Calculated properties

Within r2SCAN, the (2 1 1) face of cubic CrB$_{4}$ in Im-3m (ISPIN = 1) is found to have an E$_{surf}$ of 0.01 J/m². Experiment gives LaGaO3 (Pnma) a volume of 11.74 Å³/atom (diffraction). cubic perovskite LaGaO$_{3}$ was studied in HSE06, where its cell volume per atom equals 11.6 Å3/atom.